| compound | space group | system | experimental value | functional | remark | highest-frequency Γ mode without LO–TO splitting [1/cm] |
|---|---|---|---|---|---|---|
| Zr₃VCN | Imm2, no. 44 | - | - | MACE-MPA-0 (machine-learned potential) | without LO-TO splitting | 560 |
| Li₅NBr₂ | Immm, no. 71 | +1.12% [010]/[100] shear strain | - | PET-OMat-S (machine-learned potential) | without LO-TO splitting | 643 |
| RbK₂CuSe₂ | I4/mmm, no. 139 | - | - | PBEsol+D3 | without LO-TO splitting | 354 |
| ZrNi₂Ag₃ | P6/mmm, no. 191 | lattice parameters set to ZrNi₂Zn₃ values | - | r2SCAN meta-GGA | without LO-TO splitting | 443 |
| TiSnS₃Se | Pm, no. 6 | at a pressure of 4 GPa | - | rVV10 | without LO-TO splitting | 332 |
| ordered Mg₀.₂Cd₀.₈Se | R3m, no. 160 | under biaxial strain of +1.2% in the (0001) plane | - | HSE06 hybrid DFT | without LO-TO splitting | 297 |
| rock-salt InN | - | under uniaxial strain of +1% in the [111] direction, other dimensions fixed | InN (F-43m): highest zone-centre phonon = 457 cm⁻¹ (film, Raman scattering) | HSE06 hybrid DFT | without LO-TO splitting | 269 |
| Cd₂Sn₂NAs₃ | C2, no. 5 | - | - | PET-OMat-S+D3(BJ) (machine-learned potential) | without LO-TO splitting | 532 |
| Ga₂AlB₂N₅ | R3m, no. 160 | - | - | r2SCAN meta-GGA | without LO-TO splitting | 1182 |
| BaSr₂O₃ | Immm, no. 71 | - | - | rigid-ion Morse (force field) | without LO-TO splitting | 410 |
| Ca₄TeSeF₄ | Cmmm, no. 65 | under biaxial strain of +1% in the (001) plane | - | HSE06 hybrid DFT | without LO-TO splitting | 370 |
| PdRu7Si4 | I-42m | - | - | r2SCAN meta-GGA | without LO-TO splitting | 395 |
| BiSe₂S₃F | P1, no. 1 | - | - | r²SCAN+D3(BJ) | without LO-TO splitting | 450 |
| Zr2CoGe | P21/m | - | - | DFT (PBEsol) | without LO-TO splitting | 242 |
| Si2CN4 | Aea2 | +0.75% shear strain between [001] and [100] | - | r²SCAN+D3(BJ)-ATM | without LO-TO splitting | 2340 |
| ordered Cd₀.₅Mg₀.₅Se | Pmc2₁, no. 26 | - | - | DFT (PBEsol) | without LO-TO splitting | 282 |
| GaIn3Sb3As | Pmm2 | - | - | PET-MAD-S 1.6 (machine-learned potential) | without LO-TO splitting | 219 |
| CdBe₃S₂Te₂ | Pm, no. 6 | - | - | r2SCAN meta-GGA | without LO-TO splitting | 570 |
| BaTa₂O₆ | P3̄1m, no. 162 | under biaxial strain of +0.8% in the (0001) plane | - | DFT (PBEsol) | without LO-TO splitting | 752 |
| WMoSiGe3 | Cm | - | - | r2SCAN meta-GGA | without LO-TO splitting | 352 |
| Mg2SiO4 | Fd-3m | - | highest zone-centre phonon = 837 cm⁻¹ (spinel, powder, micro-Raman) | r²SCAN+D4 | without LO-TO splitting | 838 |
| ScMnAsO | P4/nmm, no. 129 | under biaxial strain of +1% in the (001) plane | - | HSE06 hybrid DFT | without LO-TO splitting | 476 |
| ordered Mg₀.₇₅Zn₀.₂₅Se₀.₂₅Te₀.₇₅ | Cm, no. 8 | under biaxial strain of +1.5% in the (100) plane | - | r2SCAN meta-GGA | without LO-TO splitting | 284 |
| MgRhCuSn | F4̄3m, no. 216 | - | - | PET-OMat-S (machine-learned potential) | without LO-TO splitting | 253 |